DFT results

When SrDyAuTe3 in Pnma is calculated with r2SCAN+rVV10 (remark: 4f levels left out), the calculated smallest direct gap is 0.88 eV.
We ran DFT-HSE06 on SnTa2O6 in #15 and found that its calculated smallest direct gap is 3.09 eV.
When double perovskite La2MgSnO6 is calculated with DFT-HSE06, the calculated smallest direct gap is 6.07 eV, the bandgap calculated with spin–orbit coupling (SOC) is 5.81 eV, the mass density is 6.63 g/cc and the energy above the convex hull of competing phases is 1 meV/atom.
When herzenbergite (SnS) is calculated with DFT-HSE06, the calculated smallest direct gap is 1.48 eV. Experimentally, it has a smallest direct gap of 1.3 eV (alpha-SnS, orthorhombic Pnma, single crystal, 300 K, spectroscopic ellipsometry).
When GaHfNbO6 in #102 is calculated with DFT-HSE06, the calculated smallest direct gap is 3.83 eV, the mass density is 7.09 g/cc and the energy above the convex hull of competing phases is 62 meV/atom.
We ran HSEsol on IrSiTe in Pbca and found that its calculated smallest direct gap is 1.10 eV, its bandgap calculated with spin–orbit coupling (SOC) is 0.99 eV, its mass density is 10.43 g/cc and its energy above the convex hull of competing phases is -70 meV/atom.
When CuCrS2 in #166 is calculated with DFT-HSE06, the calculated smallest direct gap is 2.73 eV. In the lab, CuCrS2 (R3m) shows a smallest direct gap of 1.21 eV (nanostructure, UV-vis-NIR absorption).
When GdLuO3 in #5 is calculated with DFT-HSE06, the calculated smallest direct gap is 5.29 eV and the bandgap calculated with spin–orbit coupling (SOC) is 5.18 eV.
When Zn3As2 in #63 is calculated with r2SCANh, the calculated smallest direct gap is 1.11 eV, the mass density is 5.74 g/cc and the energy above the convex hull of competing phases is 50 meV/atom. In the lab, Zn3As2 (I41/acd) shows a band gap of 1.0 eV. In the lab, Zn3As2 (phase not stated) shows a density of 5.578 g/cm³ (300 K, pycnometry).
When antifluorite Mg2Ge in #225 is calculated with DFT-HSE06, the calculated smallest direct gap is 1.75 eV. Experiment gives Mg2Ge (Fm-3m) a smallest direct gap of 1.64 eV (antifluorite, E0 transition at k = 0, tentative assignment, electroreflectance).
When MgPtO2 in #12 is calculated with DFT-HSE06, the calculated smallest direct gap is 3.05 eV and the mass density is 9.52 g/cc.
When NaGaBiSb3 in Pnma is calculated with DFT-HSE06, the calculated smallest direct gap is 0.66 eV.
We ran DFT-HSE06 on NaCaLuZn3O6 in #19 and found that its calculated smallest direct gap is 3.53 eV.
When LaO(O2) in C2/m is calculated with DFT-HSE06, the calculated smallest direct gap is 1.76 eV.
We ran r2SCAN+rVV10 on Ge2Te3 in #193 (spin-restricted) and found that its calculated smallest direct gap is 0.61 eV.
When RbTlCdSe3 in #9 is calculated with DFT-HSE06, the calculated smallest direct gap is 1.63 eV.
When ordered Cs2.5Rb0.5InBiAs in #12 is calculated with DFT-HSE06, the calculated smallest direct gap is 0.94 eV and the bandgap calculated with spin–orbit coupling (SOC) is 0.60 eV.
When In6Ga4Te25 in P4/m is calculated with DFT-HSE06, the calculated smallest direct gap is 1.51 eV and the bandgap calculated with spin–orbit coupling (SOC) is 1.40 eV.
We ran r2SCAN+U on Cu2Ta4O11 in #4 and found that its calculated smallest direct gap is 1.71 eV.
When K3Na2LiAsP17 in #1 is calculated with DFT-HSE06, the calculated smallest direct gap is 2.41 eV, the mass density is 2.03 g/cc and the energy above the convex hull of competing phases is 20 meV/atom.
When InF3 in #63 is calculated with DFT-HSE06, the calculated smallest direct gap is 6.47 eV. In experiments on InF3 (R-3c), the band gap is 8.2 eV.
We ran DFT-HSE06 on Ga4SbSi3P3N12 in #218 and found that its calculated smallest direct gap is 5.26 eV.
We ran DFT-r2SCAN on PtIrTeSe3 in #6 and found that its calculated smallest direct gap is 0.58 eV.
We ran DFT-HSE06 on GaN in #186 and found that its calculated smallest direct gap is 2.17 eV. Experiment gives GaN (wurtzite, P63mc) a band gap of 3.44 eV (300 K).